Calculated properties

| formula | space group | case | method | remark | calculated smallest direct gap [eV] | experimental value |
|---|---|---|---|---|---|---|
| trigonal YInAlN3 | P3m1 | - | GW (G0W0 from PBE) | - | 2.491 | - |
| rhombohedral SrLi4CTe | R3m | pressure: 6 GPa | rSCAN | - | 0.894 | - |
| rock-salt lithium chloride | Fm-3m | - | DFT (r2SCAN) | - | 7.393 | band gap = 9.5 eV (rock-salt, approximate) |
| hexagonal K5AgS3 | P-62m | - | hybrid DFT (HSE06) | - | 2.177 | - |
| InSbSTe2 | - | free-standing 2D crystal | hybrid DFT (HSE06) | - | 1.468 | - |
| wurtzite aluminum antimonide | - | +0.8% biaxial strain parallel to (0001) | GW (G0W0 from PBE) | - | 1.394 | unstrained AlSb (phase not stated): smallest direct gap = 2.3 eV (298 K, at zone centre) |
| rhombohedral ordered Sc0.5Ga0.5N | R-3m | - | hybrid DFT (HSE06) | - | 4.277 | - |
| trigonal ordered Hf0.75Zr0.25S2 | P-3m1 | - | hybrid DFT (HSE06) | - | 2.315 | - |
| monoclinic ordered Ge0.375Si0.625 | Cm | pressure: 8 GPa | HSE06@PBE | - | 1.081 | - |
| trigonal Ga2AlAs3 | P3m1 | at the lattice parameters of Ga2AlP3 | DFT-PBE | - | 1.576 | - |
| monoclinic ZrHfSiO6 | P2 | pressure: 2 GPa | HSE06@PBE | - | 6.502 | - |
| hexagonal AlBN2 | P-6m2 | pressure: 8 GPa | DFT (LDA) | - | 1.746 | - |
| monoclinic ordered Ge1.5Si1.5N4 | Pm | biaxially strained by +1.5% in the (001) plane, cell otherwise fixed | HSE06@PBE | - | 4.663 | - |
| tetragonal SrAl2HfO6 | P4/mmm | - | SCAN | - | 3.149 | - |
| tetragonal PbLaAlO4 | I4mm | - | DFT (r2SCAN) | - | 2.765 | - |
| tetragonal YGaN2 | I4_1/amd | - | HSE06@PBE | - | 2.813 | - |
| orthorhombic In3PAs2 | Pmm2 | -1% biaxial strain parallel to (001) | r2SCAN+D3(BJ) | - | 0.362 | unstrained In3PAs2 (alloy, F-43m): band gap = 0.7 eV (0 K, transmission edge and photoluminescence) |
| rhombohedral CaPbF4 | R-3m | +1% biaxial strain parallel to (0001) | HSE06@PBE | - | 6.235 | - |
| BaHg2Si2Se7 | Pc | - | HSE06@PBE | - | 1.891 | - |
| Al4As3Sb | Cm | +3% biaxial strain in the (010) plane | DFT (LDA) | - | 0.729 | - |
| wurtzite Si0.5Ge0.5 | P6_3mc | - | LAK | - | 1.080 | - |
| MgGaAlO4 | Imma | - | HSE06@PBE | - | 5.694 | - |
| monoclinic In2AlN3 | C2/m | - | HSEsol | - | 2.256 | - |
| orthorhombic KO3Cl | Pnma | - | HSE06@PBE | doubtful: the step to a band edge, which was taken from another method's bands, may not hold here | 7.439 | KO3Cl (P21/m): band gap = 8.0 eV (reflection and photoemission yield spectra) |